goethite (HFeO2) (space group Pnma), +2% biaxial strain in the (010) plane by WC => largest on-site spin moment 3.634 Bohr magnetons [observed: unstrained HFeO2 (Pnma): ordered moment 3.8 μB (powder, for Fe, quoted from Bocquet and Kennedy)]